{"compound": "VC", "space_group": "P-6m2", "system": "(11-20) surface, 5.6 Å film", "method": "MACE-MPA-0 (machine-learned potential)", "surface energy [J/m2]": 3.02, "expt.": "VC (Fm-3m): mean surface energy = 1.35 J/m²"}
{"compound": "ZrBr4", "space_group": "P2/c", "method": "PBE+D3(BJ)", "volume [Å³/atom]": 32.2}
{"compound": "MgZnSiO4", "space_group": "Imma", "system": "neutral O vacancy (next to 1 Mg, 1 Si and 2 Zn), 28-atom cell, from the pure elements", "method": "SevenNet-0 (machine-learned potential)", "defect formation energy [eV]": 5.47}
{"compound": "RuFe2Ni", "space_group": "P4/mmm", "system": "(110) surface, 4.2 Å film", "method": "r²SCAN", "density of states within about 0.2 eV of the Fermi level [states/eV per atom]": 0.785, "spin polarisation near the Fermi level [%]": -29.81, "largest spin moment on one atom [μB]": 3.257}
{"compound": "CoCu", "space_group": "C2/m, No. 12", "method": "GGA-PBEsol", "lattice constant a [Å]": 12.76, "lattice constant b [Å]": 2.448, "lattice constant c [Å]": 4.389, "density [g/cm³]": 9.359, "mean distance to the nearest neighbour [Å]": 2.412, "β of the conventional cell [°]": 107.9}
{"compound": "CdMgCl4", "system": "2D slab", "method": "GGA-PBE", "electron affinity [eV]": 3.80}
{"compound": "ScNbSi2", "space_group": "Pmn21", "system": "under -2.4% of biaxial strain in the (010) plane (on the ordered crystal's own axes)", "method": "GGA-PBEsol", "lattice constant a [Å]": 3.571, "lattice constant b [Å]": 7.029, "lattice constant c [Å]": 5.005}
{"compound": "LaPd2Ge2", "space_group": "I4/mmm", "system": "(100) surface, 6.5 Å film", "method": "GGA-PBEsol", "density of states within about 0.2 eV of the Fermi level [states/eV per atom]": 0.863}
{"compound": "W2S3Se", "space_group": "Pm, No. 6", "system": "2D slab, 2L", "method": "HSE06@PBE", "remark": "doubtful", "electron affinity [eV]": 3.19}
{"compound": "Mo2SSe2Te", "space_group": "P3m1, No. 156", "system": "neutral Te-on-Mo antisite defect (next to 3 S and 3 Se), supercell size: 24 atoms, reference: pure elements", "method": "PET-OMAD-S+D3(BJ) (machine-learned potential)", "defect formation energy [eV]": 4.97}
{"compound": "monoclinic ferric phosphate", "system": "Sn-for-Fe substitution, substituted fraction x = 1/4", "method": "GGA-PBEsol", "net spin moment of the cell [μB]": 14, "largest spin moment on one atom [μB]": 3.901}
{"compound": "silicon nitride (Si3N4)", "system": "(0001)-oriented film, approximately 7 Å thick, with Sb on the outermost N sites", "method": "GGA-PBE", "electron affinity [eV]": 3.64}
{"compound": "WMoN2", "space_group": "P63/mmc", "system": "Sn substituting for Mo, 12.5% Sn", "method": "r2SCAN+rVV10", "density of states within about 0.4 eV of the Fermi level [states/eV per atom]": 0.393}
{"compound": "tetragonal CuZr2", "method": "MACE-MPA-0 (machine-learned potential)", "energy of formation [eV/atom]": -0.14, "expt.": "formation enthalpy = -33 kJ/mol (by calorimetry)"}
{"compound": "Co2AlPb2", "space_group": "P-3m1", "system": "(10-10) surface, 6.9 Å film", "method": "LDA", "work function [eV]": 4.13}
{"compound": "InGa3Al2P6", "space_group": "R3", "system": "neutral Ga-on-P antisite (site 3 of 4), 24-atom cell", "method": "GGA-PBEsol", "remark": "doubtful", "net spin moment of the cell [μB]": 0.144, "largest spin moment on one atom [μB]": 0.021}
{"compound": "ZrWC2", "system": "(11-20)-oriented film, thickness t ≈ 9 Å (ordered-cell indices), Nb substitution at the outermost W sites", "method": "r²SCAN", "work function [eV]": 3.53}
{"compound": "K3RbPd6Te8", "space_group": "C2, No. 5", "method": "GGA-PBE", "energy of formation [eV/atom]": -0.63}
{"compound": "CdMgSSe", "space_group": "Pmm2", "system": "As substituting for S, 1 in 8", "method": "r²SCAN", "substitution energy [eV]": 2.85}
{"compound": "Ag2In3", "space_group": "P-3m1, No. 164", "system": "neutral vacant Ag site, In-rich case, periodic cell with 30 atoms", "method": "SevenNet-l3i5 (machine-learned potential)", "defect formation energy [eV]": -0.01}
{"compound": "thallous oxide (Tl2O)", "space_group": "R-3m, No. 166", "system": "2D slab, 2L", "method": "PET-OMat-S+D3(BJ) (machine-learned potential)", "cleavage energy [J/m2]": 0.40}
{"compound": "B2 AgSc(110)", "system": "12.0 Å slab", "method": "PET-MAD-S 1.6 (machine-learned potential)", "surface energy [J/m2]": 1.29}
{"compound": "zinc-blende magnesium telluride(110)", "system": "9.2 Å slab", "method": "r²SCAN", "electron affinity [eV]": 2.92}
{"compound": "CoNiGeSi", "space_group": "Pmc21, No. 26", "method": "LDA", "density of states within about 0.2 eV of the Fermi level [states/eV per atom]": 0.354}